crystal; space group; case; theory; remark; result; observed
cubic perovskite KNiF3; -; -1.5% (001) biaxial strain; r2SCAN; -; "highest zone-centre vibration of the computed cell 558.3 cm⁻¹; largest spin moment on one atom 1.670 μB; energy relative to the unstrained cell 3.656 meV/atom; mean in-plane stress, positive in tension -3.159 GPa"; unstrained KNiF3 (perovskite, Pm-3m): ordered moment 2.2 μB (for Ni)
In; C2/m; -; PBE; -; shortest distance from In to another atom 3.208 Å; -
Cs2Ge2Cl3I3; P-4m2; -; r2SCAN; -; hole mass (harmonic mean over directions) 0.048 m_e; -
HfZr4NbN6; Cm; +3% (001) biaxial strain; r2SCAN; -; "lattice constant a 17.16 Å; lattice constant b 3.310 Å; lattice constant c 5.494 Å; density 8.138 g/cm³; mean distance to the nearest neighbour 2.239 Å; shortest distance from Nb to its first shell of neighbours 2.248 Å"; -
In2AlSb3; P3m1; -; LDA; -; volume 31.6 Å³ per atom; -
TiBiO3; Pm-3m; -; LDA; -; "Poisson's ratio (Hill average) 0.380; longitudinal speed of sound in a polycrystal 5.744 km/s; transverse speed of sound in a polycrystal 2.530 km/s; elastic Debye temperature 372.6 K"; -
Sn2Co; I4/mcm; -; PBEsol; -; volume 17.7 Å³ per atom; volume 18.42 Å³/atom (diffraction)
Pb3ZrTi2O9; Cm; -; PBEsol; without LO-TO splitting; highest zone-center phonon frequency 799 cm⁻¹; -
Sc3YIn2Ga3N9; P31m; with the lattice vectors of Sc3YIn2Al3N9; LDA; -; calculated smallest direct gap 1.936 eV; -
PtAgCuAl; Pmmm; -; r2SCAN; -; longest distance from Pt to its first shell of neighbours 2.850 Å; -
Co3Ni3Cd2N2; Pmmm; -; PBEsol; -; volume 10.9 Å³ per atom; -
CaMnSb2; I4/mmm; under 8 GPa; r2SCAN; -; largest spin moment on one atom 3.901 μB; -
LiAlPb2O6; P4/mmm; -; SevenNet-0 (machine-learned potential); without LO-TO splitting; highest zone-center phonon frequency 643 cm⁻¹; -
Zn5S3Se2; Cm; -; r2SCAN; -; volume 20.8 Å³ per atom; -
LaRu3Si2; P6/mmm; -; LDA; -; formation energy -0.62 eV per atom; -
GaBP2; P-4m2; -; PBEsol; doubtful: the gap is so narrow that the bands may be inverted; mean electron effective mass 0.25 electron masses; -
SrZn2Sb2; P-3m1; -; PBE; -; volume 27.7 Å³ per atom; volume 27.06 Å³/atom (diffraction)
PtTe; R-3m; -; r²SCAN+rVV10; -; "density of states within about 0.2 eV of the Fermi level 0.458 states/eV per atom; mean Fermi velocity 8.578 10⁵ m/s"; -
TaNbN2; P-6m2; -; PET-OMAD-S (machine-learned potential); -; "elastic constant C44 201.5 GPa; Poisson's ratio (Hill average) 0.253; longitudinal speed of sound in a polycrystal 6.743 km/s; transverse speed of sound in a polycrystal 3.876 km/s; elastic Debye temperature 586.3 K"; -
SnGe; R-3m; biaxially strained by +3% in the (0001) plane, cell otherwise fixed; LDA; doubtful: the k-mesh, or the interpolation on it, may be too coarse; density of states within about 0.2 eV of the Fermi level 0.070 states/eV per atom; -
WMo3Te8; Imm2; +2.4% [010] uniaxial strain, lateral dimensions fixed; LDA; doubtful; hole mass (harmonic mean over directions) 0.716 m_e; -
Cs2PbMgBr6; Pmm2; -; PBE; -; hole mass (harmonic mean over directions) 0.472 m_e; -
SrCr2As2; I4/mmm; +2.4% uniaxial strain along [001]; PBE; -; "density of states within about 0.2 eV of the Fermi level 0.660 states/eV per atom; largest spin moment on one atom 2.453 μB; energy relative to the unstrained cell 1.834 meV/atom; uniaxial stress, positive in tension 1.299 GPa"; SrCr2As2 (I4/mmm): ordered moment 1.9 μB (for Cr, give or take 0.1, at 12 K, by neutron diffraction, on a polycrystal)
In5P2As2Sb; Imm2; -; PBEsol; doubtful; elastic Debye temperature 239.4 K; -
GeSi5; Imm2; -; GW (G0W0@PBE); -; calculated smallest direct gap 1.558 eV; -
ZrTiO4; I-4m2; biaxially strained by +2% in the (001) plane, cell otherwise fixed; rigid-ion Morse (force field); -; "energy relative to the unstrained cell 15.76 meV/atom; mean in-plane stress, positive in tension 9.219 GPa"; -
Li4Hf2SiGeO10; P-4m2; -; HSEsol; -; calculated band gap 6.42 eV; -
rhombohedral BaTiO3; -; -; SCAN; -; calculated smallest direct gap 3.439 eV; BaTiO3 (tetragonal, P4mm): smallest direct gap 3.13 eV (single crystal, 298 K, from k^2 extrapolation, optical absorption edge)
VCuO4; Imma; +1% uniaxial strain along [001]; PET-OMat-S (machine-learned potential); -; "energy relative to the unstrained cell 0.132 meV/atom; uniaxial stress, positive in tension 0.362 GPa"; -
VOSe; Cmmm; -2.4% [100] uniaxial strain; PBEsol; -; "lattice constant a 6.258 Å; lattice constant b 8.913 Å; lattice constant c 2.958 Å; density 5.875 g/cm³; mean distance to the nearest neighbour 2.080 Å; shortest distance from Se to its first shell of neighbours 2.434 Å"; -
NaLiSc2Te4; P4/mmm; -; AM05; doubtful; density of states within about 0.2 eV of the Fermi level 0.161 states/eV per atom; -
CaAl2Si2; P-3m1; +2% (0001) biaxial strain; PBEsol; without LO-TO splitting; highest zone-center phonon frequency 367 cm⁻¹; -